Calculated properties

Nb4BAs3 in P63/mmc, (10-12) surface / DFT-PBEsol / surface energy γ 2.39 J m⁻²
CdAl2SiN4 in Pc / r²SCAN+rVV10 / volumetric mass density 4.69 g/cm^3 / E_compound − E_competing phases 58 meV/atom / cohesive energy Ec 5.28 eV atom⁻¹
RbCdCl3 (rubidium cadmium trichloride) in Pnma / r²SCAN+rVV10 / E_form -1.83 eV atom⁻¹; vs lab value: formation enthalpy -856.3 kJ/mol, or -1.775 eV per atom (by solution calorimetry)
Ni14O15 in I4/m, (001) surface / DFT-r2SCAN / surface energy γ 1.03 J m⁻²
PaVO5 in Pbcm, temperature: 300 / Boltzmann equation in PET-OMat, on a structure that the potential relaxed and DFT didn't / proportion of lattice thermal conductivity due to interband phonon tunnelling at 300 K (Boltzmann transport, machine-learned interatomic potential) 6.44 % / relative contribution of four-phonon processes to the scattering of heat-carrying modes at 300 K, from the Boltzmann transport equation with a machine-learned potential 6.6 % / phonon mean free path at 50% cumulative lattice thermal conductivity at 300 K (BTE, machine-learning potential) 15.0 nm / lattice thermal conductivity κa at 300 K (Boltzmann transport, ML potential) 6.67 W/m-K / phononic thermal conductivity κph parallel to the crystallographic b axis at 300 K from the BTE with a machine learning potential (MLP) 4.76 W/m-K / c-axis lattice thermal conductivity at 300 K from the Boltzmann transport equation with a machine-learned potential 5.90 W/m-K
TiCo3O8(001) surface in Immm / DFT-r2SCAN / vacuum work function 7.29 eV
Mg3Ti2AlB12 in P6mm / DFT-r2SCAN / incompressibility 188 GPa
Be2BPN4 in Pmm2, temperature: 300 / Boltzmann equation in PET-MAD, on a structure that the potential relaxed and DFT didn't / proportion of lattice thermal conductivity due to interband phonon tunnelling at 300 K (Boltzmann transport, machine-learned interatomic potential) 0.17 % / relative contribution of four-phonon processes to the scattering of heat-carrying modes at 300 K, from the Boltzmann transport equation with a machine-learned potential 2.2 % / phonon mean free path at 50% cumulative lattice thermal conductivity at 300 K (BTE, machine-learning potential) 144.7 nm / lattice thermal conductivity κa at 300 K (Boltzmann transport, ML potential) 307.61 W/m-K / phononic thermal conductivity κph parallel to the crystallographic b axis at 300 K from the BTE with a machine learning potential (MLP) 169.23 W/m-K / c-axis lattice thermal conductivity at 300 K from the Boltzmann transport equation with a machine-learned potential 152.48 W/m-K